{"formula": "orthorhombic neodymium cobalt oxide", "sg": "No. 62", "xc": "r²SCAN", "mean atomic volume [Å^3/atom]": 10.8, "lab value": "NdCoO3 (Pm-3m): volume 10.72 Å³/atom (diffraction)"}
{"formula": "orthorhombic Zn4Si2O7(OH)2·H2O", "sg": "No. 44", "xc": "r2SCAN+rVV10", "mean atomic volume [Å^3/atom]": 11.4, "lab value": "volume 11.53 Å³/atom (diffraction)"}
{"formula": "rhombohedral Ba4O5Sr", "sg": "No. 166", "xc": "r2SCAN+rVV10", "mean atomic volume [Å^3/atom]": 20.2}
{"formula": "L12 ScPt3", "sg": "Pm-3m", "xc": "revTPSS", "mean atomic volume [Å^3/atom]": 15.5, "lab value": "volume 15.45 Å³/atom (diffraction)"}
{"formula": "cubic S3TeZn4", "sg": "No. 215", "xc": "r2SCAN+rVV10", "mean atomic volume [Å^3/atom]": 21.4}
{"formula": "cubic MgSn3", "sg": "No. 221", "xc": "PBEsol", "mean atomic volume [Å^3/atom]": 25.0}
{"formula": "orthorhombic O4ScSrY", "sg": "No. 62", "xc": "r2SCAN+rVV10", "mean atomic volume [Å^3/atom]": 13.3}
{"formula": "LiSbO3", "sg": "R3c", "xc": "HSE06", "mean atomic volume [Å^3/atom]": 10.2, "lab value": "LiSbO3 (Pnna): volume 10.78 Å³/atom (diffraction)"}
{"formula": "CaSnO3", "sg": "Pnma", "xc": "r2SCAN+rVV10", "mean atomic volume [Å^3/atom]": 12.3, "lab value": "volume 12.42 Å³/atom (diffraction)"}
{"formula": "PrThPd6", "sg": "P4/mmm", "xc": "r²SCAN", "mean atomic volume [Å^3/atom]": 18.4}
{"formula": "nickelskutterudite (NiAs3)", "sg": "Im-3", "xc": "r²SCAN", "mean atomic volume [Å^3/atom]": 18.1}
{"formula": "tetragonal CuFeGa4O8", "sg": "No. 119", "xc": "r2SCAN+U", "mean atomic volume [Å^3/atom]": 10.4}
{"formula": "monoclinic BFeMn", "sg": "No. 12", "xc": "r²SCAN", "mean atomic volume [Å^3/atom]": 9.4}
{"formula": "orthorhombic samarium monoaluminate", "sg": "No. 62", "xc": "r2SCAN+rVV10", "mean atomic volume [Å^3/atom]": 10.4, "lab value": "volume 10.46 Å³/atom (diffraction)"}
{"formula": "hexagonal AgBa2Rh", "sg": "No. 194", "xc": "vdW-DF3-opt2", "mean atomic volume [Å^3/atom]": 37.1}
{"formula": "monoclinic MnNa2O3", "sg": "No. 12", "xc": "r2SCAN+rVV10", "mean atomic volume [Å^3/atom]": 10.1}
{"formula": "cubic BCl3Y3", "sg": "No. 214", "xc": "r2SCAN+rVV10", "mean atomic volume [Å^3/atom]": 22.6}
{"formula": "tetragonal BaFPZn", "sg": "No. 129", "xc": "r²SCAN", "mean atomic volume [Å^3/atom]": 20.4, "lab value": "volume 20.42 Å³/atom (293 K, diffraction)"}
{"formula": "tetragonal BaGe2Rh2", "sg": "No. 139", "xc": "r²SCAN", "mean atomic volume [Å^3/atom]": 21.4}
{"formula": "trigonal Bi2Pb2Se5", "sg": "No. 164", "xc": "rev-vdW-DF2", "mean atomic volume [Å^3/atom]": 29.1}
{"formula": "orthorhombic GaPSZn", "sg": "No. 25", "xc": "HSE06", "mean atomic volume [Å^3/atom]": 20.4}
{"formula": "monoclinic Al5GaMn4", "sg": "No. 12", "xc": "r²SCAN", "mean atomic volume [Å^3/atom]": 15.1}
{"formula": "MnRhSb6", "sg": "C2/m", "xc": "r²SCAN", "mean atomic volume [Å^3/atom]": 26.1}
{"formula": "orthorhombic AlAs3In2", "sg": "No. 44", "xc": "r2SCAN+rVV10", "mean atomic volume [Å^3/atom]": 26.1}